Simulation summary

AsMo (I41md, tetragonal) was studied in GGA-PBEsol, where its unit cell dimension a equals 3.326 angstrom, its cell length c equals 11.50 angstrom, its volumetric mass density equals 8.918 g/cm³, its average nearest-neighbor distance equals 2.535 angstrom, its shortest bond length from Mo to its first coordination sphere equals 2.535 angstrom and its longest Mo bond length in the first coordination shell equals 2.548 angstrom.
Within GGA-PBEsol, a sheet of Ga4Te2SeS is found to have a unit cell dimension a of 3.864 angstrom, a unit-cell parameter b of 6.641 angstrom, an average nearest-neighbor distance of 2.457 angstrom, a thickness excluding van der Waals radii of 5.168 angstrom, a shortest bond length from Te to its first coordination sphere of 2.626 angstrom and a longest Te bond length in the first coordination shell of 2.664 angstrom.
Within r2SCAN meta-GGA, F3In (R-3c, rhombohedral) is found to have a unit cell dimension a of 5.246 angstrom, a cell length c of 14.71 angstrom, a volumetric mass density of 4.884 g/cm³, an average nearest-neighbor distance of 2.083 angstrom, a shortest bond length from F to its first coordination sphere of 2.083 angstrom and a longest F bond length in the first coordination shell of 2.083 angstrom. Experiment gives it a = 5.419, c = 14.43 Å (VF3 type) and a density of 4.39 g/cm³ (hexagonal, 298 K).
Within PBE+D3(BJ), 1T-HfSe2 (P-3m1, trigonal) is found to have a unit cell dimension a of 3.720 angstrom, a cell length c of 6.082 angstrom, a volumetric mass density of 7.664 g/cm³ and an average nearest-neighbor distance of 2.670 angstrom. Experiment gives it a = 3.748 Å (CdI2 type) and a density of 7.46 g/cm³.
TmEuIr2Ge4 (Immm) was studied in PBE+U, where its unit cell dimension a equals 4.389 angstrom, its unit-cell parameter b equals 8.909 angstrom and its cell length c equals 16.27 angstrom.
Within PBE+U, NaMn2Si3O9 (P-1) is found to have a unit cell dimension a of 6.588 angstrom, a unit-cell parameter b of 7.244 angstrom and a cell length c of 7.498 angstrom.
Within rev-vdW-DF2, ZnGeN2 (P-6m2) is found to have a unit cell dimension a of 3.298 angstrom, a cell length c of 5.539 angstrom, a volumetric mass density of 5.282 g/cm³ and an average nearest-neighbor distance of 1.904 angstrom.
bixbyite Ga2O3 (at 10 GPa) was studied in GGA-PBE, where its unit cell dimension a equals 9.261 angstrom, its volumetric mass density equals 6.271 g/cm³, its average nearest-neighbor distance equals 1.938 angstrom, its shortest bond length from O to its first coordination sphere equals 1.932 angstrom, its longest O bond length in the first coordination shell equals 2.035 angstrom and its dilatation ΔV/V equals -4.847 %. In the lab, Ga2O3 (Ia-3) shows a = 9.255 Å (film, X-ray diffraction). In the lab, Ga2O3 (α, R-3c) at ambient pressure shows a density of 6.48 g/cm³ (293 K).
ordered Ga0.5Al0.5N (P3m1, trigonal) (-0.75% uniaxial strain along [11-20]) was studied in DFT-LDA, where its unit cell dimension a equals 3.124 angstrom, its cell length c equals 5.067 angstrom, its volumetric mass density equals 4.860 g/cm³, its average nearest-neighbor distance equals 1.894 angstrom, its shortest bond length from Ga to its first coordination sphere equals 1.916 angstrom and its longest Ga bond length in the first coordination shell equals 1.943 angstrom.
ordered MgSn0.5Si0.5As2 (I-4, tetragonal) was studied in GGA-PBEsol, where its unit cell dimension a equals 5.999 angstrom, its cell length c equals 11.30 angstrom, its volumetric mass density equals 4.045 g/cm³, its average nearest-neighbor distance equals 2.457 angstrom, its shortest bond length from Mg to its first coordination sphere equals 2.600 angstrom and its longest Mg bond length in the first coordination shell equals 2.633 angstrom.
Within GGA-PBE, K4ZnBiAs (R3m) is found to have a unit cell dimension a of 5.974 angstrom, a cell length c of 28.41 angstrom, a volumetric mass density of 2.869 g/cm³, an average nearest-neighbor distance of 3.051 angstrom, a shortest bond length from As to its first coordination sphere of 2.315 angstrom and a longest As bond length in the first coordination shell of 2.315 angstrom.
OZn was studied in GGA-PBEsol, where its unit cell dimension a equals 3.231 angstrom, its cell length c equals 5.216 angstrom, its volumetric mass density equals 5.730 g/cm³, its average nearest-neighbor distance equals 1.970 angstrom, its shortest bond length from O to its first coordination sphere equals 1.970 angstrom and its longest O bond length in the first coordination shell equals 1.977 angstrom. Experiment gives OZn (P63mc) a = 3.249, c = 5.206 Å and a density of 5.68 g/cm³ (zincite, specific gravity).
PtPdAu2 (P2/m) (+0.75% uniaxial strain along [100]) was studied in GGA-PBEsol, where its unit cell dimension a equals 4.913 angstrom, its unit-cell parameter b equals 2.809 angstrom, its cell length c equals 13.77 angstrom, its volumetric mass density equals 18.23 g/cm³, its average nearest-neighbor distance equals 2.808 angstrom and its shortest bond length from Pd to its first coordination sphere equals 2.806 angstrom.
Within DFT-LDA, ZrTiO4 (I-4m2) is found to have a unit cell dimension a of 3.858 angstrom, a cell length c of 10.06 angstrom, a volumetric mass density of 4.505 g/cm³ and an average nearest-neighbor distance of 1.963 angstrom. When ZrTiO4 (orthorhombic, Pbcn) is measured, the density is 5.06 g/cm³.
Ru2TiW (P4/mmm, tetragonal) (-1.5% biaxial strain in the (001) plane) was studied in r2SCAN meta-GGA, where its unit cell dimension a equals 2.933 angstrom, its cell length c equals 6.699 angstrom, its volumetric mass density equals 12.50 g/cm³, its average nearest-neighbor distance equals 2.632 angstrom, its shortest bond length from Ru to its first coordination sphere equals 2.596 angstrom and its longest Ru bond length in the first coordination shell equals 3.124 angstrom.
Ag3Cu3Sn2 (Pm, monoclinic) (+2.4% biaxial strain in the (001) plane) was studied in r2SCAN meta-GGA, where its unit cell dimension a equals 4.976 angstrom, its unit-cell parameter b equals 4.544 angstrom, its cell length c equals 5.912 angstrom, its volumetric mass density equals 9.340 g/cm³, its average nearest-neighbor distance equals 2.712 angstrom and its shortest bond length from Cu to its first coordination sphere equals 2.630 angstrom.
HfO4Si (P-421m, tetragonal) (at 2.5 GPa) was studied in r2SCAN meta-GGA, where its unit cell dimension a equals 4.469 angstrom, its cell length c equals 5.946 angstrom, its volumetric mass density equals 7.569 g/cm³, its average nearest-neighbor distance equals 1.826 angstrom, its shortest bond length from O to its first coordination sphere equals 1.774 angstrom and its longest O bond length in the first coordination shell equals 2.039 angstrom. When HfO4Si (hafnon, zircon type, I41/amd) at ambient pressure is measured, the density is 6.976 g/cm³ (from X-ray cell).
Within GGA-PBE, ordered Ge0.75Si0.25 (P-3m1, trigonal) is found to have a unit cell dimension a of 4.012 angstrom, a cell length c of 13.18 angstrom, a volumetric mass density of 4.449 g/cm³, an average nearest-neighbor distance of 2.454 angstrom, a shortest bond length from Ge to its first coordination sphere of 2.448 angstrom and a longest Ge bond length in the first coordination shell of 2.495 angstrom.
Within GGA-PBEsol, Sn4SSe2Te (Pmm2) (-2% biaxial strain in the (001) plane) is found to have a unit cell dimension a of 4.125 angstrom, a unit-cell parameter b of 5.888 angstrom, a cell length c of 8.617 angstrom, a volumetric mass density of 6.287 g/cm³, an average nearest-neighbor distance of 2.873 angstrom and a shortest bond length from Sn to its first coordination sphere of 2.774 angstrom.
Within GGA-PBEsol, BiLiO7V2 (C2, monoclinic) (+1.6% uniaxial strain along [001]) is found to have a unit cell dimension a of 7.080 angstrom, a unit-cell parameter b of 8.682 angstrom, a cell length c of 4.996 angstrom, a volumetric mass density of 4.708 g/cm³, an average nearest-neighbor distance of 1.791 angstrom and a shortest bond length from Bi to its first coordination sphere of 2.218 angstrom.
Within r2SCAN meta-GGA, N5Ta4V (P-6m2, hexagonal) (-1.6% biaxial strain in the (0001) plane) is found to have a unit cell dimension a of 2.865 angstrom, a cell length c of 14.27 angstrom, a volumetric mass density of 13.83 g/cm³, an average nearest-neighbor distance of 2.174 angstrom, a shortest bond length from Ta to its first coordination sphere of 2.200 angstrom and a longest Ta bond length in the first coordination shell of 2.208 angstrom.
hexagonal Si2W (P6222, hexagonal) (+2% biaxial strain in the (11-20) plane) was studied in r2SCAN meta-GGA, where its unit cell dimension a equals 4.639 angstrom, its cell length c equals 6.746 angstrom, its volumetric mass density equals 9.655 g/cm³, its average nearest-neighbor distance equals 2.601 angstrom, its shortest bond length from W to its first coordination sphere equals 2.612 angstrom and its longest W bond length in the first coordination shell equals 2.726 angstrom. Experiment gives unstrained Si2W (CrSi2 type (C40), P6222) a density of 10.12 g/cm³ (X-ray density). Experiment gives unstrained Si2W (hexagonal, P6222) a = 4.614, c = 6.414 Å.
Within r2SCAN meta-GGA, CNTaW (Pm, monoclinic) (+4.5% biaxial strain in the (001) plane) is found to have a unit cell dimension a of 5.291 angstrom, a unit-cell parameter b of 3.057 angstrom, a cell length c of 11.30 angstrom, a volumetric mass density of 14.20 g/cm³, an average nearest-neighbor distance of 2.225 angstrom and a shortest bond length from W to its first coordination sphere of 2.177 angstrom.
CuAu-I ordered In0.5Ga0.5As (P-4m2, tetragonal) (+1.5% uniaxial strain along [110]) was studied in GGA-PBE, where its unit cell dimension a equals 4.237 angstrom, its cell length c equals 5.965 angstrom, its volumetric mass density equals 5.186 g/cm³, its average nearest-neighbor distance equals 2.561 angstrom, its shortest bond length from In to its first coordination sphere equals 2.654 angstrom and its longest In bond length in the first coordination shell equals 2.654 angstrom.